DFT results

r²SCAN+rVV10 run on LiCoF4 (space group P21/c) finished: volume = 10.4 Å³/atom [experimental value: volume = 10.65 Å³/atom (diffraction)]
r2SCAN run on K2NiF4-type potassium tetrafluorocobaltate(II) finished: volume = 15.3 Å³/atom
PBE run on Cs₂SiSe₃ (space group C2/m) finished: volume = 39.6 Å³/atom
PBEsol run on Sr₂MnWO₆ (space group P2₁/c) finished: volume = 12.6 Å³/atom [experimental value: volume = 12.92 Å³/atom (diffraction)]
PBE run on SmPt₂Si₂ (space group I4/mmm) finished: volume = 17.7 Å³/atom
PBE run on FeScSbO₆ (space group P312) finished: volume = 11.2 Å³/atom
r²SCAN+rVV10 run on BaRuP (space group P4/nmm) finished: volume = 26.9 Å³/atom
PBE run on Ba2MnSbO6 (space group Fm-3m) finished: volume = 13.6 Å³/atom